First-principles data

We ran HSEsol on As1 In2 P1 (P3m1, trigonal) and found that its theoretical electronic band gap is 0.73 eV.
We ran RS-DDH on Cl4 Pb1 Rb2 (C2/m, monoclinic) and found that its theoretical electronic band gap is 5.52 eV.
When nitrogen (P6$_3$/mmc, hexagonal) (+1% biaxial strain in the (0001) plane) is calculated with HSE06+D3, the theoretical electronic band gap is 9.25 eV. Measurements on N2 (Pa-3) find an optical gap of 8.5 eV (film, 6 K, VUV absorption).
When C$_7$H$_5$IO$_2$ (P2$_1$, monoclinic) is calculated with DD-r²SCANH, the theoretical electronic band gap is 4.27 eV.
We ran WC on Ba3 O7 Sc2 (I4/mmm, tetragonal) and found that its theoretical electronic band gap is 0.00 eV.
When Ir8 Pt1 (I4/mmm, tetragonal) is calculated with HSE06 hybrid DFT, the theoretical electronic band gap is 0.00 eV.
When Mo1 O6 W1 (R3m, rhombohedral) (-1% biaxial strain in the (0001) plane) is calculated with r²SCAN0, the theoretical electronic band gap is 4.29 eV.
When ZrTiTa2N4 (Pmm2) is calculated with DFT-LDA, the theoretical electronic band gap is 0.00 eV.
When Ag5 Nb1 (P4/mmm, tetragonal) (on the lattice of ZrAg5) is calculated with HSE06 hybrid DFT, the theoretical electronic band gap is 0.00 eV.
We ran HSE06 hybrid DFT on Al1 As3 Ga2 (Cmc2$_1$, orthorhombic) (-1.5% uniaxial strain along [100]) and found that its theoretical electronic band gap is 1.78 eV.
We ran HSE06 hybrid DFT on hexagonal magnesium boron nitride and found that its theoretical electronic band gap is 2.60 eV.
When F1 Rb3 S1 (Pm-3m, cubic) is calculated with GW (G0W0 from r²SCAN), the theoretical electronic band gap is 4.07 eV.
We ran HSE06 hybrid DFT on Mg1 Pb2 S4 Zn1 (I-4, tetragonal) (at 4 GPa) and found that its theoretical electronic band gap is 1.90 eV.
When C6 Cr1 Si4 W1 (P3m1, trigonal) is calculated with r2SCAN meta-GGA, the theoretical electronic band gap is 0.00 eV.
When Cd1 Y1 (Pm-3m, cubic) (on the lattice of ZnY) is calculated with DFT-LDA, the theoretical electronic band gap is 0.00 eV.
When HfZr4C4N (I4/mmm) is calculated with N12, the theoretical electronic band gap is 0.00 eV.
When Pb3 Se1 Te2 (Immm, orthorhombic) is calculated with AM05, the theoretical electronic band gap is 0.58 eV.
When Mo1 Se2 Te10 Ti4 W1 (Cm, monoclinic) (-3% uniaxial strain along [010]) is calculated with HSE06 hybrid DFT, the theoretical electronic band gap is 0.00 eV.
We ran r2SCAN meta-GGA on TiNiPb (F-43m) (on the lattice of TiPtPb) and found that its theoretical electronic band gap is 0.35 eV.
We ran TASK on Al1 Co1 Fe1 (P3m1, trigonal) and found that its theoretical electronic band gap is 0.00 eV.
We ran GGA-PBEsol on coesite (SiO2) (C2/c) and found that its theoretical electronic band gap is 5.56 eV. As measured, SiO2 (amorphous, fused silica) has a band gap of 9.0 eV (298 K).
When PbO (Fm-3m) is calculated with N12, the theoretical electronic band gap is 0.00 eV. In experiments on PbO (α-PbO litharge, tetragonal, P4/nmm), the band gap is 1.92 eV.
When PdNiSi (P4/nmm) is calculated with AM05+SOC, the theoretical electronic band gap is 0.00 eV.
We ran HSE06 hybrid DFT on Al4 Fe1 Ir2 (P4$_2$/mmc, tetragonal) and found that its theoretical electronic band gap is 0.00 eV.